Calculated properties

rVV10 gives 1T-TiS2 (P-3m1) (+1.2% shear strain between [1-100] and [11-20]) a computed bandgap of 0.00 eV. In experiments on unstrained TiS2 (1T, P-3m1), the band gap is 0.17 eV.
PET-MAD-S 1.6 (machine-learned potential) gives La2AgAu (R3m) an E<sub>f</sub> of -0.43 eV/atom.
DFT-PBEsol gives monoclinic Mg8 S1 Se1 Te6 (Pm, No. 6) (uniaxial strain ∥ [010]: +2%) a lowest optical phonon frequency at Γ (imaginary shown as negative) of 39.94 cm⁻¹.
DFT (LDA) gives tetragonal Au<sub>3</sub>AsSe<sub>4</sub> (I-42m, #121) an E<sub>f</sub> of 0.26 eV/atom.
MS-PBEl predicts that tetragonal CuMn (P4/mmm, #123) has a D(E) averaged from about 0.4 eV below to about 0.4 eV above E<sub>F</sub> of 0.459 states/eV per atom and a maximum atom-resolved spin moment of 3.773 μB.
DFT-PBEsol gives GaAl2BAs4 (Pmm2) a longitudinal wave velocity of the polycrystalline aggregate of 5.736 km s⁻¹, a shear sound speed (polycrystalline) of 3.327 km s⁻¹ and an elastic Debye temperature θ<sub>D</sub> of 403.3 K.
DFT-r2SCAN predicts that monoclinic Cu<sub>2</sub>RbSc<sub>3</sub>O<sub>6</sub> (C2/m, #12) has a computed bandgap of 2.65 eV.
HSEsol gives CaTi2Pt2 (I4/mmm) a computed bandgap of 0.00 eV.
DFT-PBEsol gives tetragonal AlBa<sub>2</sub>O<sub>3</sub>Br (P4/nmm, #129) (remark: without LO-TO splitting) a highest phonon wavenumber at q = 0 (without LO–TO splitting) of 689 cm⁻¹.
r²SCAN+rVV10 predicts that Mo2SSeTe2 (R3m) (-1.2% biaxial strain in the (0001) plane) has a unit-cell edge length a of 3.349 Å, a lattice constant c of 40.33 Å, a calculated density of 7.096 g cm⁻³, a mean nearest-neighbour (NN) spacing of 2.552 Å, a smallest first-neighbour distance of selenium of 2.525 Å and a distance from Se to its farthest first-shell neighbor of 2.525 Å.
B3LYP predicts that orthorhombic zinc metavanadate (Amm2, #38) has a computed minimum direct band gap of 3.669 eV. When ZnV2O6 (C2/m) is measured, the smallest direct gap is 2.6 eV (powder, diffuse reflectance).
DFT-HSE06 gives tetragonal ZnMgS<sub>2</sub> (P-4m2, #115) (remark: doubtful: it includes the strain energy of another functional's geometry) an energy difference ΔE with respect to the R3m phase of -1.97 meV atom⁻¹.
r²SCAN+D3(BJ) gives monoclinic Sn<sub>2</sub>TiSe<sub>6</sub> (C2/m, #12) (on the lattice of ZrSn2Se6) a lowest optical phonon frequency at Γ (imaginary shown as negative) of -106.8 cm⁻¹.
DFT-PBEsol gives monoclinic InAl<sub>3</sub>ZnCdO<sub>8</sub> (Cm, #8) an E<sub>f</sub> of -2.19 eV/atom.
DFT-r2SCAN predicts that tetragonal In<sub>2</sub>FrCl<sub>3</sub> (I4/mmm, #139) has a unit-cell edge length a of 4.778 Å, a lattice constant c of 19.90 Å, a calculated density of 4.087 g cm⁻³, a mean nearest-neighbour (NN) spacing of 3.039 Å and an average distance from In to its 6 nearest neighbors of 3.307 Å.
GAM gives tetragonal MoKCs<sub>2</sub>BrF<sub>5</sub> (I4mm, #107) (+1.5% biaxial strain in the (001) plane) a maximum atom-resolved spin moment of 2.632 μB, an E(ε) − E(0) of 1.055 meV atom⁻¹ and a ⟨σ<sub>∥</sub>⟩ (tension positive) of 0.571 GPa.
DFT-r2SCAN predicts that rhombohedral GaZnIrSr (R3m, #160) has a calculated density of 7.649 g cm⁻³, a mean nearest-neighbour (NN) spacing of 2.679 Å, a unit-cell edge length a of 4.333 Å, a lattice constant c of 16.62 Å and a mean Ir-site bond distance (CN = 6) of 2.556 Å.
DFT-PBEsol predicts that Mn2Fe3 (C2/m) has a bulk elastic modulus of 246 GPa. In experiments on Mn2Fe3 (alloy, Fm-3m), the bulk modulus is 123 GPa (293 K, ultrasonic pulse-echo overlap).
HSE12 predicts that tetragonal PdNiRh<sub>4</sub>La<sub>2</sub>B<sub>2</sub> (I4/mmm, #139) has a bulk elastic modulus of 173 GPa.
DFT-HSE06 predicts that tetragonal Cu<sub>2</sub>HfY (P4/mmm, #123) has a computed bandgap of 0.00 eV.
DFT (LDA) predicts that VTi3Si2Ge2 (Pm) (remark: doubtful: it includes the strain energy of another functional's geometry) has an E<sub>f</sub> of -0.63 eV/atom.
SevenNet-0 (machine-learned potential) predicts that chalcopyrite zinc germanium arsenide (I-42d, #122) has a lowest optical phonon frequency at Γ (imaginary shown as negative) of 67.35 cm⁻¹.
DFT-PBEsol gives orthorhombic SnPb<sub>2</sub>S<sub>3</sub> (Immm, #71) (remark: without LO-TO splitting) a highest phonon wavenumber at q = 0 (without LO–TO splitting) of 207 cm⁻¹.
DFT-PBEsol predicts that orthorhombic Hf<sub>2</sub>CdZnMg<sub>2</sub>O<sub>8</sub> (Imm2, #44) has an E<sub>f</sub> of -2.62 eV/atom.